Calculated properties

HSE run on LaCrP2O8 (space group P-3), neutral H interstitial, 36-atom cell finished: calculated largest Eg near the Fermi energy = 2.547 eV, calculated energy gap between occupied and unoccupied states = 2.547 eV, net spin magnetization integrated over the cell = 10 μB, largest on-site spin moment = 3.345 μB
HSE run on zeta-V₂O₅, neutral interstitial H, 42-site supercell (remark: doubtful) finished: calculated largest Eg near the Fermi energy = 1.577 eV; vs expt.: undoped V2O5 (Pmmn): band gap = 2.1 eV
v2-sregTM run on ThNAt (space group P4/nmm, tetragonal) finished: calculated largest Eg near the Fermi energy = 2.679 eV, calculated energy gap between occupied and unoccupied states = 2.679 eV
DSH run on ringwoodite (Mg₂SiO₄), Hf substitutional on Mg, sublattice concentration 1/8 finished: calculated largest Eg near the Fermi energy = 5.580 eV, calculated energy gap between occupied and unoccupied states = 3.280 eV; vs expt.: undoped Mg2SiO4 (forsterite, Pnma): optical gap = 7.5 eV (single crystal, onset of absorption, possibly excitonic, band gap may be higher, optical transmission)
DD-r2SCANH run on Rb₂ReFCl₅ (space group I4mm, tetragonal), neutral vacancy on the F sublattice, 36-site supercell finished: calculated largest Eg near the Fermi energy = 3.777 eV, calculated energy gap between occupied and unoccupied states = 3.777 eV, net spin magnetization integrated over the cell = 13 μB
DD-RSH-CAM run on MgCN₂ (space group P6₃/mmc, hexagonal), Sb substitutional on Mg, sublattice concentration 1/18 (remark: doubtful) finished: calculated largest Eg near the Fermi energy = 2.651 eV
HSE run on La₂Si₂O₇ (space group C2/m, monoclinic), F substitutional on O (site 1 of 3), sublattice concentration 1/21 finished: calculated largest Eg near the Fermi energy = 5.121 eV, calculated energy gap between occupied and unoccupied states = 0.718 eV, net spin magnetization integrated over the cell = 1 μB, largest on-site spin moment = 0.106 μB
HSE run on HgZn₂S₂Se (space group R3m, rhombohedral) finished: calculated largest Eg near the Fermi energy = 1.032 eV, calculated energy gap between occupied and unoccupied states = 1.032 eV
GGA-PBEsol run on NaLa₂NbO₆ (space group R3, rhombohedral), neutral Nb-on-La antisite (site 2 of 2), 30-site supercell finished: calculated largest Eg near the Fermi energy = 2.261 eV, calculated energy gap between occupied and unoccupied states = 0.508 eV
HSE run on InGaAlN3 (space group P63mc), Pb substituting for In, 1 in 8 finished: calculated largest Eg near the Fermi energy = 1.253 eV, calculated energy gap between occupied and unoccupied states = 0.000 eV
TASK run on CsPbIrH₆ (space group P3m1, trigonal), neutral vacancy on the Cs sublattice, 72-site supercell finished: calculated largest Eg near the Fermi energy = 1.342 eV, calculated energy gap between occupied and unoccupied states = 0.389 eV
r²SCAN run on In4Ta4CO15 (space group P1) finished: calculated largest Eg near the Fermi energy = 1.483 eV, calculated energy gap between occupied and unoccupied states = 1.483 eV
B3PW91 run on rock-salt SrO (space group Fm-3m), Ir substituting for Sr, 1 in 27 (remark: doubtful) finished: calculated largest Eg near the Fermi energy = 1.711 eV; vs expt.: undoped SrO (Fm-3m): band gap = 5.8 eV
DD-PBE0 run on Zn₂TiO₄ (space group Fd-3m, cubic) finished: calculated largest Eg near the Fermi energy = 5.576 eV, calculated energy gap between occupied and unoccupied states = 5.576 eV; vs expt.: optical gap = 3.56 eV (cubic inverse spinel, direct Tauc plot, phase assigned within multiphase powder, diffuse reflectance Tauc plot)
HSE run on K3Ag3Sb2 (space group R-3m), neutral K interstitial, 32-atom cell finished: calculated largest Eg near the Fermi energy = 1.609 eV, calculated energy gap between occupied and unoccupied states = 0.000 eV
HISS run on SnGa4O7 (space group Pmn21) finished: calculated largest Eg near the Fermi energy = 4.493 eV, calculated energy gap between occupied and unoccupied states = 4.493 eV
HSE run on Pb4Cd3S5Te2 (space group Cm), Cl substituting for S (site 2 of 5), 10% Cl finished: calculated largest Eg near the Fermi energy = 1.137 eV, calculated energy gap between occupied and unoccupied states = 0.000 eV
HSE run on TiPdPb (space group F-43m), Ga substituting for Pb, 1 in 8 (remark: doubtful) finished: calculated largest Eg near the Fermi energy = 0.494 eV, net spin magnetization integrated over the cell = 0.250 μB, largest on-site spin moment = 0.151 μB
HSE06+D3(BJ) run on ordered MoS₁.₇₅Te₀.₂₅ (space group Cm, monoclinic), neutral vacancy on the S sublattice (site 4 of 7), 24-site supercell finished: calculated largest Eg near the Fermi energy = 0.442 eV, calculated energy gap between occupied and unoccupied states = 0.442 eV
rev-vdW-DF2 run on KCaClBr2 (space group Cmcm), Rb substituting for K, 1 in 6 finished: calculated largest Eg near the Fermi energy = 4.491 eV, calculated energy gap between occupied and unoccupied states = 4.491 eV
HSE run on Ga4BAs3Sb2 (space group Cm), Ge substituting for Sb (next to 2 B and 2 Ga), 1 in 10 finished: calculated largest Eg near the Fermi energy = 0.782 eV, calculated energy gap between occupied and unoccupied states = 0.000 eV
r²SCAN run on InSb₅Te₉ (space group P3m1, trigonal), neutral vacancy on the Te sublattice (site 3 of 9), 45-site supercell finished: calculated largest Eg near the Fermi energy = 0.227 eV, calculated energy gap between occupied and unoccupied states = 0.227 eV
r2SCAN+D3(BJ) run on TeI₄ (space group P-1, triclinic), Cl substitutional on I (1-fold site), sublattice concentration 1/24 finished: calculated largest Eg near the Fermi energy = 1.227 eV, calculated energy gap between occupied and unoccupied states = 1.227 eV
r2SCANh run on K3H2GeNO3 (space group P-1), Bi substituting for Ge, 1 in 4 finished: calculated largest Eg near the Fermi energy = 1.856 eV, calculated energy gap between occupied and unoccupied states = 1.704 eV, net spin magnetization integrated over the cell = 1 μB, largest on-site spin moment = 0.255 μB
r²SCAN run on wurtzite BeO, Sb substitutional on Be, sublattice concentration 1/24 finished: calculated largest Eg near the Fermi energy = 2.384 eV, calculated energy gap between occupied and unoccupied states = 0.000 eV; vs expt.: undoped BeO (wurtzite, P63mc): band gap = 10.6 eV
HSE run on Cd₆HgTe₇ (space group R3m, rhombohedral) finished: calculated largest Eg near the Fermi energy = 1.048 eV, calculated energy gap between occupied and unoccupied states = 1.048 eV
r²SCAN run on YCuW2O8 (space group P2/c), Ti substituting for Y, 1 in 4 finished: calculated largest Eg near the Fermi energy = 0.576 eV, calculated energy gap between occupied and unoccupied states = 0.576 eV
PBEsol+D3(BJ) run on HgZn₅Se₂Te₄ (space group P3, trigonal), Bi substitutional on Se (next to 4 Zn), dopant: Bi, 16.7% finished: calculated largest Eg near the Fermi energy = 0.386 eV, calculated energy gap between occupied and unoccupied states = 0.000 eV
HSE run on LaAlO₃ (space group Imma, orthorhombic), Ge substitutional on Al, dopant: Ge, 25% finished: calculated largest Eg near the Fermi energy = 4.840 eV, calculated energy gap between occupied and unoccupied states = 0.000 eV; vs expt.: undoped LaAlO3 (amorphous): band gap = 5.6 eV
GGA-PBEsol run on Sc₄GeO₈ (space group C2/m, monoclinic) finished: calculated largest Eg near the Fermi energy = 3.398 eV, calculated energy gap between occupied and unoccupied states = 3.398 eV
r²SCAN run on alpha-KLuW₂O₈ finished: calculated largest Eg near the Fermi energy = 4.000 eV, calculated energy gap between occupied and unoccupied states = 4.000 eV
LDA run on SnSi₁₁ (space group C222, orthorhombic), neutral interstitial Li, 48-site supercell finished: calculated largest Eg near the Fermi energy = 0.360 eV, calculated energy gap between occupied and unoccupied states = 0.000 eV